| Formula | Symmetry | System | measured | Method | Remark | Result |
|---|---|---|---|---|---|---|
| YCuAl | P-62m | - | - | HSE06 hybrid DFT | - | calculated band-gap energy 0.00 eV |
| monoclinic CrRu2 | C2/m | - | - | DFT-LDA | - | density of electronic states g(E) within roughly 0.2 eV on either side of the Fermi level 1.022 states/eV per atom |
| niobium gallium carbide MAX phase | P63/mmc | tungsten dopant on a niobium site (W_Nb), 1 out of 16 | - | DFT (PBEsol) | - | lattice parameter a 3.115 Å; c 13.42 Å; average of the 3 shortest interatomic distances from the doping site 2.117 Å; lattice volume change on a per-atom basis -0.577 % |
| orthorhombic Sr4Ga3Ge | Pmm2 | neutral oxygen in an interstitial position (O_i), 32-site supercell, all Δμ = 0 relative to the elemental phases | - | DFT (PBEsol) | - | energy of formation -4.34 eV |
| orthorhombic PtPd4Cu3 | Pmma | - | - | DFT-LDA | - | density of electronic states g(E) within roughly 0.4 eV on either side of the Fermi level 0.928 states/eV per atom |
| monoclinic Sr2CuP2O8(001) slab | C2/m | 6.3 Å thick film | - | HSE06 hybrid DFT | not the ground state | largest atomic spin magnetic moment 0.765 Bohr magnetons |
| rhombohedral MgAu4CuAl2 | R-3m | neutral oxygen in an interstitial position (O_i), 32-atom supercell | - | HSEsol | - | density of electronic states g(E) within roughly 0.4 eV on either side of the Fermi level 0.223 states/eV per atom |
| trigonal zirconium(III) iodide | P-31m | neutral zirconium vacancy defect (Vac_Zr), 24-atom supercell | - | HSE06+D3(BJ) | - | calculated largest Eg near the Fermi energy 1.296 eV; calculated gap between the highest occupied and lowest unoccupied levels 1.296 eV |
| hexagonal Nb3S4 | P63/m | bromine dopant on a sulfur site (Br_S) (6-fold site), 4.17% Br doping | - | HSE06 hybrid DFT | - | density of electronic states g(E) within roughly 0.4 eV on either side of the Fermi level 0.283 states/eV per atom |
| ZrTi3Ta2Ge4 | Amm2 | - | - | DFT (PBEsol) | - | density of electronic states g(E) within roughly 0.4 eV on either side of the Fermi level 0.499 states/eV per atom; modulus of rigidity (Hill average) 98.21 GPa; Young's modulus (Voigt–Reuss–Hill average) 245.2 GPa; highest Γ-point phonon frequency of the simulation cell 321.6 cm-1; mixing energy relative to Ti2TaGe2 and Zr2TaGe2 in the P4/mbm structure 18.45 meV/atom; Poisson's ratio νH in the Hill approximation 0.248 |
| trigonal ordered Sn0.6Ge0.4Se2 | P-3m1 | neutral germanium on the selenium site (Ge_Se) (site 5 of 5), 45-atom supercell | - | rVV10 | - | mean radial shift ⟨Δr⟩ of the defect's first neighbours (negative if inward) 0.045 Å; maximum change in position of a host atom 0.238 Å |
| rhombohedral ordered Sc0.6Al0.4N | R-3m | carbon dopant on a nitrogen site (C_N) (site 3 of 3), 1 out of 20 | - | r2SCAN meta-GGA | - | lattice parameter a 3.082 Å; c 37.36 Å; average of the 6 shortest interatomic distances from the doping site 2.168 Å; lattice volume change on a per-atom basis 0.696 % |
| ZrCoGe | Pnma | (001) surface, 14.3 Å film | - | PET-OMat-S (machine-learned potential) | - | surface energy 2.11 J/m² |
| triclinic Ba2LaRuO6 | P-1 | neutral oxygen vacancy defect (Vac_O) (site 2 of 3), 30-atom supercell | - | HISS | not the ground state; doubtful | calculated largest Eg near the Fermi energy 1.286 eV |
| BaZn2Sb2 | - | (100)-oriented film, thickness ≈ 13 Å, indices referred to the ordered cell, Cd substituted for the outermost Zn | - | SOGGA | - | workfunction 3.77 eV |
| rhombohedral Li3WO3F3 | R3 | - | - | DFT (PBEsol) | - | formation energy per atom -2.61 eV per atom |
| LiLaGe2 | Pnma | - | a = 7.84 Å (single crystal, 200 K, single-crystal X-ray diffraction, on the paper's own axes) | r2SCAN meta-GGA | - | lattice parameter a 7.892 Å; lattice constant b 4.014 Å; c 10.92 Å |
| rhombohedral Mg2Hf2Pt3 | R-3m | tantalum dopant on a hafnium site (Ta_Hf), 1 out of 8 | - | MS-B86bl | doubtful: it includes the strain energy of another functional's geometry | substitutional energy 1.57 eV |
| monoclinic Sr2MnBiO6 | C2/m | - | - | AM05 | - | density of electronic states g(E) within roughly 0.4 eV on either side of the Fermi level 0.211 states/eV per atom; degree of spin polarisation around EF 20.29 %; largest atomic spin magnetic moment 2.780 Bohr magnetons |
| rhombohedral K2MnGeF6(10-10) slab | R-3 | 3.5 Å thick film | - | DFT (PBEsol) | - | average nearest-neighbor distance 2.029 Å; geometric slab thickness excluding atomic radii 4.586 Å; shortest nearest-neighbor distance 1.861 Å |
| CoNi2CuPt | C2 | - | - | EAM (force field) | - | bulk modulus K 189 GPa |
| tetragonal WPt9In2 | P4/mmm | - | - | HSE12s | - | density of electronic states g(E) within roughly 0.4 eV on either side of the Fermi level 0.354 states/eV per atom |
| La6NiSn2 | P31m | - | - | DFT-LDA | doubtful: the cell's symmetry or starting geometry may have kept it from a lower structure | density of electronic states g(E) within roughly 0.4 eV on either side of the Fermi level 1.226 states/eV per atom |
| rhombohedral CaScBi2(10-10) slab | R-3m | 12.2 Å thick film | - | HSE06 hybrid DFT | - | workfunction 3.18 eV |